Computed values

With r2SCAN+D3(BJ), we obtain for ordered WS₀.₇₅Te₁.₂₅ in Pm an a-axis length of 6.005 Å, a b of 3.357 Å, a cell length c of 14.29 Å, a density ρ of 8.504 g/cm3, a nearest-neighbor distance averaged over all atoms of 2.576 Å and a conventional unit cell angle β of 95.04 deg.
Calculations on hexagonal ZnS (+1.5% biaxial strain in the (10-10) plane, other dimensions held) with Stillinger-Weber (force field) yield an E(ε) − E(0) of 4.315 meV per atom and an average in-plane normal stress (+ tensile, − compressive) of 2.230 GPa.
With PBE, we obtain for Mo4Cr2CN in P-3m1 (remark: doubtful) a near-Fermi-level density of states (DOS, window half-width ≈ 0.2 eV) of 0.750 states/eV per atom.
With r2SCAN+rVV10, we obtain for W2S3Se in P-3m1 (+2.4% biaxial strain in the (0001) plane) (remark: without LO-TO splitting) a top zone-centre optical mode of 423 cm⁻¹.
With PBE+D3(BJ), we obtain for ordered GaTe₀.₂₅Se₀.₇₅ in P2/m (+1.5% biaxial strain in the (001) plane) a computed bandgap energy of 0.29 eV.
With PBEsol, we obtain for C2 Pb1 Si2 Sn1 in Imm2 a density ρ of 6.258 g/cm3, a nearest-neighbor distance averaged over all atoms of 2.079 Å, an a-axis length of 3.088 Å, a b of 3.249 Å, a cell length c of 21.48 Å and an average distance from the Pb site to its 2 nearest neighbors of 2.873 Å.
Calculations on SrCaSn2O6 in I-42m with r²SCAN yield a ΔHf of -2.45 eV atom⁻¹.
With WC, we obtain for O2 Ta1 in I4₁/amd a V/N of 11.6 Å3/atom. Measurements on O2 Ta1 (I41/a) find a volume of 11.31 Å³/atom (diffraction).
With HSE06@PBE, we obtain for a sheet of WMo2S6 (+0.8% biaxial strain in its plane) a computed bandgap energy of 2.33 eV.
Calculations on Sb2 Se2 Te1 in R3̄m (+2% biaxial strain in the (0001) plane) with PET-MAD-S 1.6+D3(BJ) (machine-learned potential) yield a V/N of 29.2 Å3/atom. Experimentally, unstrained Sb2 Se2 Te1 (R3m) has a volume of 28.79 Å³/atom (diffraction).
Calculations on TaReSe3Te in P3m1 (at 6 GPa) with PBE+D3(BJ) yield a volume change of -9.973 %.
Calculations on Ba3 O9 Ta1 Ti2 in P4/mmm (at 3 GPa) with r²SCAN yield a V/N of 13.0 Å3/atom.
Calculations on Ag1 Co1 in P6̄m2 with PBE yield a V/N of 14.5 Å3/atom.
Calculations on O6 Pb2 Si1 Ti1 in P4/mmm with SevenNet-0 (machine-learned potential) yield a VRH shear modulus G of 90.04 GPa, a Hill-averaged Young's modulus of 230.6 GPa, a VRH Poisson's ratio of 0.280, a polycrystalline longitudinal sound velocity of 5.925 km/s, a speed of sound (shear waves, polycrystal) of 3.274 km/s and a θD from elastic constants of 479.9 K.
With LDA, we obtain for Pb2InVO6 in Pmm2 (+1% biaxial strain in the (001) plane) an E(ε) − E(0) of 1.442 meV per atom and an average in-plane normal stress (+ tensile, − compressive) of 1.632 GPa.
With PBEsol+D3(BJ), we obtain for Cu2 Li1 in P3̄m1 (remark: doubtful: it includes the strain energy of another functional's geometry) a ΔHf of 0.01 eV atom⁻¹.
Calculations on As1 Be2 Bi1 K2 in P6̄m2 with PET-OMAD-S (machine-learned potential) yield a V/N of 25.5 Å3/atom.
Calculations on Ti3VSi8 in C222 (-2% biaxial strain in the (001) plane) with LDA yield a computed bandgap energy of 0.00 eV.
With HSE03, we obtain for B1 PbTe a computed bandgap energy of 1.08 eV. Measurements on it find a band gap of 0.19 eV (rock salt, 4 K, earlier experiment).
With r²SCAN, we obtain for Ag1 In1 Sn2 in P6̄m2 (-2% uniaxial strain along [11-20]) a computed bandgap energy of 0.00 eV.
Calculations on Bi1 Na1 S1 Se1 in I4₁md (-0.5% biaxial strain in the (110) plane) with PET-OMAD-S+D3(BJ) (machine-learned potential) yield an E(ε) − E(0) of 0.310 meV per atom and an average in-plane normal stress (+ tensile, − compressive) of -0.435 GPa.
Calculations on Ni5 Sb1 Y1 in Pnma with PBE yield a ΔHf of -0.37 eV atom⁻¹.
Calculations on Mo1 Nb1 S1 Se3 in P3m1 (-3% biaxial strain in the (0001) plane) with rev-vdW-DF2 yield an electronic density of states at the Fermi level N(EF) of 0.511 states/eV per atom, an E(ε) − E(0) of 25.57 meV per atom and an average in-plane normal stress (+ tensile, − compressive) of -6.858 GPa.
With PBE, we obtain for Er9Ho3Mn2Bi4 in Pm a V/N of 27.8 Å3/atom.